{"compound": "MgCdSeTe", "space_group": "Pmm2", "system": "constrained to the MgZnSeTe lattice", "method": "PBEsol", "calculated electronic band gap [eV]": 1.35}
{"compound": "Zr3Mo3C2N4", "space_group": "P3m1", "method": "optB86b-vdW", "calculated electronic band gap [eV]": 0.00}
{"compound": "barium titanium tin oxide (Ba2TiSnO6)", "space_group": "P4/mmm", "system": "ε_biax = +2% in the (001) plane", "method": "PBEsol0", "calculated electronic band gap [eV]": 3.94}
{"compound": "GaBP2", "space_group": "P-4m2", "method": "PET-OMat-S (machine-learned potential)", "elastic constant C44 [GPa]": 92.24}
{"compound": "scandium vanadium bromide (ScVBr6)", "space_group": "P-31m", "system": "+2% axial strain in the [1-100] direction", "method": "LDA", "average DOS within approximately ±0.2 eV of the Fermi level [states/eV per atom]": 0.779, "spin polarisation in the vicinity of the Fermi level [%]": 100, "largest atomic spin magnetic moment [μ_B]": 1.757}
{"compound": "strontium lead titanium oxide (SrPbTi2O6)", "space_group": "P4mm", "method": "HSE06", "calculated minimum direct energy gap [eV]": 3.285}
{"compound": "Sn3GeSi2N8", "space_group": "Pm", "method": "SevenNet-0 (machine-learned potential)", "remark": "without LO-TO splitting", "maximum zone-center phonon frequency (no LO-TO splitting) [1/cm]": 894}
{"compound": "calcite-type iron borate", "method": "PBEsol", "remark": "not the ground state", "min. optical phonon freq. at Γ (imag. as negative) [1/cm]": 195.8}
{"compound": "VCuI2F", "space_group": "C2/m", "system": "at a pressure of 6 GPa", "method": "PBEsol", "remark": "doubtful: differences from other cells or methods may come from unequal k-meshes, smearings or other settings", "largest atomic spin magnetic moment [μ_B]": 1.760}
{"compound": "Ta2O5 (tantalum pentoxide)", "space_group": "I4/mmm", "method": "MACE-MPA-0 (machine-learned potential)", "atomic volume [Å^3/atom]": 19.0, "experiment": "Ta2O5 (Pmmm): volume 12.73 Å³/atom (diffraction)"}
{"compound": "cadmium manganese telluride (CdMnTe2)", "space_group": "I-42d", "method": "SevenNet-l3i5 (machine-learned potential)", "remark": "not the ground state", "E_form [eV/atom]": -0.29}
{"compound": "zinc-blende aluminum phosphide", "space_group": "F-43m", "system": "constrained to the GaP lattice", "method": "HSE06@PBE", "calculated minimum direct energy gap [eV]": 4.321, "experiment": "unstrained AlP (zincblende, F-43m): smallest direct gap 3.62 eV (300 K, excitonic gap, photoluminescence)"}
{"compound": "iron nickel boride (FeNi3B4)", "space_group": "Cm", "method": "PBE", "remark": "doubtful: it includes the strain energy of another functional's geometry", "E_form [eV/atom]": -0.26}
{"compound": "rutile chromium dioxide", "space_group": "P4_2/mnm", "method": "rSCAN", "average DOS within approximately ±0.2 eV of the Fermi level [states/eV per atom]": 0.171, "spin polarisation in the vicinity of the Fermi level [%]": 100, "largest atomic spin magnetic moment [μ_B]": 2.263}
{"compound": "intermetallic Lu2CoAl8", "space_group": "P4/mmm", "method": "PBE", "average DOS within approximately ±0.4 eV of the Fermi level [states/eV per atom]": 0.315}
{"compound": "CTa2", "space_group": "P-3m1", "system": "constrained to the CV2 lattice", "method": "PBEsol", "ρλ figure of merit for basal-plane transport [10⁻¹⁶ Ω m²]": 9.679, "ρλ figure of merit for c-axis transport [10⁻¹⁶ Ω m²]": 10.72}